Computed values

compound, symmetry, case, theory, result, measured
Sb₂S₂ICl, Pmc2₁, -, "a calculation of effective masses (r²SCAN on HSE06+D3's structure, without spin-orbit coupling)", "hole mass in the lightest direction 1.26 mₑ; hole mass in the heaviest direction 2.20 mₑ; holes' distance to the next band at their edge 0.34 eV; electrons' least distance to the next band, among the states near their edge 0.00 eV; holes' least distance to the next band, among the states near their edge 0.00 eV", -
NaGa₂Ge₂, I4/mmm, -, linear response in PBEsol, electron-phonon coupling λ 0.76, -
Ho₂MgTiO₆, P2₁/m, -, PBEsol, volume 11.1 Å³ per atom, -
2H-CdI2, P-3m1, -, r²SCAN+D4, formation energy -0.72 eV per atom, formation enthalpy -203 kJ/mol (CdI2 type)
SrMg₅As₄, P3̄m1, -, the Wannier-Mott model (on r²SCAN's masses and permittivity), radius of the exciton by the Wannier-Mott model 46.1 Å; binding energy of the exciton by the Wannier-Mott model 0.019 eV, -
rhombohedral antimony(III) iodide, R3̄, -, HSE06, computed band gap 2.58 eV, "band gap 2.1 eV (single crystal, 295 K, optical absorption)"
Heusler ScCu₂Al, -, -, PBEsol, phonon-limited resistivity at 300 K along the best direction 14.11 μΩ cm; ratio of the highest to the lowest resistivity by direction 1.00; resistivity at 300 K of a square wire 8 nm wide 22.9 μΩ cm, -
rock-salt PbTe, Fm-3m, -, r²SCAN+rVV10, density 8.14 g/cm³; energy above competing phases -283 meV/atom; cohesive energy 3.29 eV/atom, "density 8.16 g/cm³ (given as specific gravity), cohesive energy 465 kJ/mol (heats of formation)"
SrTa₄O₁₁, P6₃22, -, r²SCAN+rVV10, magnetic moment 0.00 μB per atom, -
SrPt₃Si₂, P6/mmm, -, r2SCAN, density 11.45 g/cm³; cohesive energy 5.59 eV/atom; states at Fermi level 0.60 per eV per atom, -
RbHf₂N₃, I4/mmm, -, HSE06, magnetic moment 0.00 μB per atom, -
PbHg2S3, C2, -, HSE06+D3, computed least direct gap 2.51 eV; density 8.03 g/cm³; energy above competing phases 22 meV/atom, -
CaVO₃Cl, Pnma, -, r2SCAN, magnetic moment 0.00 μB per atom, -
NdN, Fm-3m, -, r²SCAN+rVV10, volume 17.1 Å³ per atom, volume 16.58 Å³/atom (diffraction)
AgBiSnS₃, Pmc2₁, -, r2SCAN, density 5.39 g/cm³; cohesive energy 3.21 eV/atom, -
SnTaNF4, P4, -, "r²SCAN with independent particles and HSE06's gap, at long wavelengths", long-wave birefringence by independent particles 0.391; long-wave refractive index by independent particles 1.90, -
B19 MoPt, -, -, PBEsol with the coupling to phonons, Sommerfeld coefficient γ 6.29 mJ/(mol K²), -
HfNbS4, P2/m, "wavelength: 633, thickness: 10", "r²SCAN, for the best-conducting or the mean polarisation", energy of the lowest plasmon for the best-conducting or the mean polarisation 1.19 eV, -
Sr3MgGe2O8, C2/c, -, r2SCAN, density 4.91 g/cm³; cohesive energy 5.39 eV/atom, -
thorium oxide telluride, P4/nmm, -, rev-vdW-DF2, formation energy -2.74 eV per atom, -
K2Ti(BO3)2, R-3m, -, HSE06, computed band gap 3.61 eV, -
LiZn₄P₃, R3̄m, temperature: 300, "PET-OMAD, anharmonic (SCPH), static frequency at 300 K (on a structure that the potential relaxed and DFT didn't)", static frequency of the lowest optical mode at Γ at 300 K by SCPH in a learned potential -36 cm⁻¹, -
Ba₅Zr₅Ge₂S₁₉, P2₁, -, HSE06, computed least direct gap 1.86 eV, -
Zn2SeBr2, Cmc21, -, "a calculation of effective masses (r²SCAN on HSE06+D3's structure, without spin-orbit coupling)", mean hole mass 0.71 mₑ; density-of-states mass of the electrons 0.25 mₑ; electron mass in the lightest direction 0.23 mₑ; electron mass in the heaviest direction 0.30 mₑ; electrons' distance to the next band at their edge 0.93 eV; density-of-states mass of the holes 1.49 mₑ, -
ReAlSi, Cm, -, HSE06 with spin-orbit coupling, band gap by HSE06 with spin-orbit coupling 0.67 eV, -
Rb₂Ba₂Pt, R3̄m, -, "r²SCAN+rVV10, from the optical spectrum", plasma energy of the free electrons 2.95 eV, -
Ba₂TiSnO₆, P4mm, -, HSE06, computed least direct gap 4.68 eV, -
tin(II) tungstate, P2/c, -, r2SCAN, formation energy -1.98 eV per atom, SnWO4 (phase not stated): formation enthalpy -1163 kJ/mol (298 K)
Y2AlSi3, Imm2, -, r2SCAN, density 4.08 g/cm³; cohesive energy 4.90 eV/atom; states at Fermi level 0.481 per eV per atom, -
TlPo, Fm3̄m, -, PBEsol, magnetic moment 0.00 μB per atom, -
RaAg₂, Fd3̄m, -, r2SCAN, volume 27.7 Å³ per atom, -
Li₂Pt₂B, Pbam, -, "phonons alone in PBEsol, at 300 K", mean free path of electrons at 300 K 16.7 nm, -